Crystal	Symmetry	Case	Method	Cell volume per atom [Å³ per atom]	experiment
Sn4InPdAu2	P2/m	-	DFT (r2SCAN)	23.7	-
NiCoFe14	Cmmm	-	SevenNet-0 (machine-learned potential)	11.7	-
Ga5AlP6	P3m1	-	GFN1-xTB (tight binding)	22.3	-
rutile TaO2	P42/mnm	-	MACE-MPA-0 (machine-learned potential)	12.0	TaO2 (I41/a): volume = 11.31 Å³/atom (diffraction)
SrRuO3	Imma	+1.5% biaxial strain in the (001) plane	DFT (PBEsol)	12.1	unstrained SrRuO3 (Pnma): volume = 12.08 Å³/atom (diffraction)
PtCdCl6	R-3	-	DFT (PBEsol)	22.3	-
MoZrN2	P-6m2	+0.5% biaxial strain in the (0001) plane	DFT (PBE)	13.0	-
MgKSb	P4/nmm	-3% biaxial strain in the (001) plane	DFT (PBE)	31.4	unstrained MgKSb (P4/nmm): volume = 31.65 Å³/atom (diffraction)
Ba4Se3S	Pm-3m	-	DFT (PBE)	36.0	-
TaVO5	I4mm	at 8 GPa	rev-vdW-DF2	16.1	TaVO5 (Pnma) at ambient pressure: volume = 16.19 Å³/atom (diffraction)
VYAs2	P4/mmm	+3% biaxial strain in the (001) plane	MACE-MPA-0 (machine-learned potential)	22.2	-
BaSi6N8	Imm2	-	DFT (PBE)	12.2	-